DFT results

r²SCAN+D3(BJ) run on Li (space group Im-3m) finished: bulk elastic modulus = 14 GPa; vs experimental value: bulk modulus = 11.6 GPa (300 K)
SevenNet-0 (machine-learned potential) run on YMn3Al9 (space group C2/m) finished: bulk elastic modulus = 88 GPa
PET-OMAD-S (machine-learned potential) run on BaP2Zn2 (space group P-3m1) finished: bulk elastic modulus = 62 GPa
DFT (r2SCAN) run on Si2V (space group I4/mmm) finished: bulk elastic modulus = 186 GPa; vs experimental value: Si2V (P6222): bulk modulus = 167.2 GPa (single crystal, Hill average of measured single-crystal elastic constants)
r²SCAN+D3(BJ) run on CaS2 (space group Pa-3) finished: bulk elastic modulus = 51 GPa
SevenNet-l3i5 (machine-learned potential) run on AgF6Tc (space group R-3) finished: bulk elastic modulus = 10 GPa
MACE-MPA-0 (machine-learned potential) run on Ba2AuNiSb2 (space group P-6m2) finished: bulk elastic modulus = 48 GPa
DFT (PBEsol) run on Ga2Li2S6Si (space group Cc), at the lattice parameters of Li2In2SiS6 finished: bulk elastic modulus = 24 GPa
MACE-MPA-0 (machine-learned potential) run on Ni2Sc (space group Fd-3m) finished: bulk elastic modulus = 134 GPa
SevenNet-l3i5 (machine-learned potential) run on MoCo5Pt6 (space group Immm) finished: bulk elastic modulus = 213 GPa
MACE-MPA-0 (machine-learned potential) run on Ta4VCo5 (space group P4/mmm) finished: bulk elastic modulus = 197 GPa
DFT (PBEsol) run on Cd3Cl3Sb (space group Pm-3m), at the lattice parameters of Cd3SbBr3 finished: bulk elastic modulus = 34 GPa
SevenNet-l3i5 (machine-learned potential) run on AlGaMn2 (space group P4/mmm) finished: bulk elastic modulus = 122 GPa
DFT (r2SCAN) run on Ti2CSb (space group P63/mmc) finished: bulk elastic modulus = 145 GPa
PET-OMat-S (machine-learned potential) run on Ni2GeSi (space group P4/nmm) finished: bulk elastic modulus = 151 GPa
MACE-MPA-0 (machine-learned potential) run on Cl6LiNaPb2 (space group R3), at the lattice parameters of NaLiSn2Cl6 finished: bulk elastic modulus = 16 GPa
DFT (PBEsol) run on Cu3Mg (space group Pm-3m) finished: bulk elastic modulus = 113 GPa
DFT (r2SCAN) run on Cd3S2Se (space group R3m) finished: bulk elastic modulus = 57 GPa
DFT (r2SCAN) run on Y6Sc2O (space group Fm-3m) finished: bulk elastic modulus = 51 GPa
DFT (r2SCAN) run on Ga4Sb3N (space group Pm-3m) finished: bulk elastic modulus = 71 GPa
DFT (r2SCAN) run on Al3InP2Sb2 (space group Cmm2) finished: bulk elastic modulus = 66 GPa
rVV10 run on MoNbSe4 (space group Pmma) finished: bulk elastic modulus = 48 GPa
DFT (LDA) run on AlGaIr2Mn2Ti2 (space group P-4m2) finished: bulk elastic modulus = 239 GPa
DFT (PBEsol) run on CoPd4RuSi3 (space group Amm2) finished: bulk elastic modulus = 208 GPa
PET-MAD-S 1.6 (machine-learned potential) run on La4SbTe3 (space group Cmmm) finished: bulk elastic modulus = 54 GPa
DFT (PBEsol) run on GaAl4N5 (space group I4/m) finished: bulk elastic modulus = 257 GPa
vdW-DF-cx run on PoSbBr (space group P3m1) finished: bulk elastic modulus = 36 GPa
DFT (r2SCAN) run on RuW3Ni2Co2Al8 (space group Fmmm) finished: bulk elastic modulus = 190 GPa
PET-OMat-S (machine-learned potential) run on Al5Co2Ni2Ru (space group R3m) finished: bulk elastic modulus = 170 GPa
hybrid DFT (HSE06) run on Al2HfMnO6 (space group R3) (remark: not the ground state) finished: bulk elastic modulus = 189 GPa
MACE-MPA-0 (machine-learned potential) run on NbNiGe (space group P4/nmm) finished: bulk elastic modulus = 180 GPa
SevenNet-l3i5 (machine-learned potential) run on CoNb5W4 (space group P4/mmm) finished: bulk elastic modulus = 229 GPa